Simulation summary

Q: What does HSE06+D3(BJ) give for a 2D sheet of TaNi2Te2 (Pnma, no. 62) (2 layers)?
A: The calculated band gap is 0.00 eV.

Q: What does hybrid DFT (HSE06) give for InAl3P3As (Cm, no. 8)?
A: The lattice constant a is 13.21 Å, the lattice constant b is 3.978 Å, the lattice constant c is 6.892 Å, the density is 3.386 g/cm³, the mean distance to the nearest neighbour is 2.395 Å and the β of the conventional cell is 100.0 °.

Task: estimate the SevenNet-l3i5 (machine-learned potential) result for the (110) surface of Mg2Pd2In3 (C2/m) (7.8 Å film) (remark: doubtful: the cells may differ in a second way, such as a distortion that only some of them made, so their differences needn't come from the stated change).
Answer: surface energy 0.46 J/m²

Q: What does DFT (r2SCAN) give for a neutral Mg vacancy in MgSc4Cu5 (P4/mmm) (40-atom cell)?
A: The mean outward shift of the defect site's first shell of neighbours is -0.410 Å and the largest shift of a host atom is 0.411 Å.

Q: What does hybrid DFT (HSE06) give for a neutral interstitial boron atom (B(i)) in Mg3Y3AuAgCu (P3, no. 143) (27-atom cell)?
A: The density of states within about 0.4 eV of the Fermi level is 0.598 states/eV per atom.

Q: What does HISS give for the (101) facet of Nb2Rh (I4/mcm, no. 140) (10.0 Å film)?
A: The density of states within about 0.2 eV of the Fermi level is 0.744 states/eV per atom.

Task: estimate the DFT (PBEsol) result for the (100) facet of NiAl2 (I4/mmm, no. 139) (10.0 Å film).
Answer: density of states within about 0.2 eV of the Fermi level 0.571 states/eV per atom

Q: What does r²SCAN+rVV10 give for a neutral tellurium antisite on the arsenic site (TeAs) in CrAsTe (P213, no. 198) (24-atom cell)?
A: The net spin moment of the cell is 24.98 μB and the largest spin moment on one atom is 3.221 μB.

Q: What does SOGGA give for a neutral copper antisite on the gallium site (CuGa) in Cu9ZnGa2 (P4/mmm, no. 123) (48-atom cell)?
A: The density of states within about 0.4 eV of the Fermi level is 0.298 states/eV per atom.

Task: estimate the DFT (r2SCAN) result for a silver-on-cadmium substitution (AgCd) in NiCdF6 (R-3, no. 148) (1 in 4) (remark: doubtful: two programs disagree under PBEsol).
Answer: reflectance at 589 nm 17.42 % and refractive index at 589 nm 2.099

Task: estimate the DFT (r2SCAN) result for the (0001) facet of D019 Ni3In (6.2 Å film).
Answer: mean distance to the nearest neighbour 2.514 Å, distance between the film's outermost nuclei 4.612 Å and shortest distance between two atoms 2.474 Å

Experiment gives CuBS2 (I-42d) a band gap of 3.61 eV (powder, UV-Vis diffuse reflectance).
Task: estimate the hybrid DFT (HSE06) result for chalcopyrite CuBS2.
Answer: calculated widest gap near the Fermi level 2.749 eV and calculated gap between filled and empty levels 2.749 eV